formula, space group, case, theory, computed energy gap [eV], measured
InSi2HS, P3m1, -, rev-vdW-DF2, 1.61, -
TiTaW₂, "F4̄3m, no. 216", -, WC, 0.00, -
BaCa₃S₄, "P4/mmm, no. 123", -, CAM-B3LYP+SOC, 6.02, -
In₂ZnSiN₄, "Pm, no. 6", -, HSE06 hybrid DFT, 1.55, -
BaFeAsO₆, "P312, no. 149", at the lattice parameters of BaRuAsO₆, HSE06 hybrid DFT, 2.16, -
V₂InN, "P6₃/mmc, no. 194", -, HSE06 hybrid DFT, 0.00, -
CaYAu2Ga4, Amm2, -, DFT-LDA, 0.00, -
CrLi₈, "I4/mmm, no. 139", at the lattice parameters of CrAu₈, HSEsol, 0.00, -
Ti₃Mo, "Cmmm, no. 65", -, HSE06 hybrid DFT, 0.00, -
MgCdO₂, "R3̄m, no. 166", -, DFT-LDA, 1.34, -
KNa2Au3SbP, R3m, -, HISS, 0.86, -
TaTi3CN3, P-6m2, -, r2SCAN meta-GGA, 0.00, -
In₂B₂N₃As, "Pmm2, no. 25", -, DFT (PBEsol), 0.00, -
HfC₂, "P6/mmm, no. 191", at the lattice parameters of HfB₂, r2SCAN meta-GGA, 0.00, -
MgMoN2, P63/mmc, -, GW (G0W0@r2SCAN), 1.29, -
Pd₂CuIn, "I4/mmm, no. 139", -, mBEEF, 0.00, -
Li₂InBS₄, "I4̄, no. 82", -, HSE06 hybrid DFT, 4.14, -
SnSiGe₅C, "Cm, no. 8", -, GFN1-xTB (tight binding), 0.00, -
Cd₃HgTe₄, "P4̄3m, no. 215", -, DFT (PBEsol), 0.25, "Cd0.75Hg0.25Te (alloy, F-43m): optical gap = 1.03 eV (film, electrodeposited, annealed at 300 C, optical absorption)"
Ta₂WNbC₂, "Pm, no. 6", -, r2SCAN meta-GGA, 0.00, -
Heusler-type trimanganese silicide, -, uniaxially strained by -2.4% along [001], r2SCAN meta-GGA, 0.00, "unstrained Mn3Si (Fm-3m): band gap = 0 eV (a metal, no gap)"
La₂O, "P4/mmm, no. 123", -, HSE06 hybrid DFT, 0.00, -
VTa₂NbC₄, "P4/mmm, no. 123", -, DFT (PBEsol), 0.00, -
MgCd₂Zn₂S₅, "Imm2, no. 44", ε_biax = -1% in the (001) plane, DFT-LDA, 1.43, -
chalcopyrite magnesium silicon arsenide, "I4̄2d, no. 122", -, DFT-LDA, 1.05, band gap = 1.83 eV
KNiF2Cl2, P4/mmm, -, r2SCAN+rVV10, 0.00, -
AlGaO₃, "Cmc2₁, no. 36", -, HSE06+D3(BJ), 5.14, "AlGaO3 (alloy, R-3c): band gap = 6.45 eV (film, XPS energy-loss onset)"
BaPb3S4, Cmmm, +0.8% uniaxial strain along [010], GLLB-SC, 1.93, -
Au₂CuPSe₄, "I4̄, no. 82", -, HSE06 hybrid DFT, 0.56, -
γ-GaSe, R3m, -, TPSSh, 1.71, band gap = 2.0 eV
Ti₃In₃Al₂, "P6̄2m, no. 189", -, HSE06 hybrid DFT, 0.00, -
InGaNSb, "Pm, no. 6", at the lattice parameters of InGaNAs, HISS, 0.00, -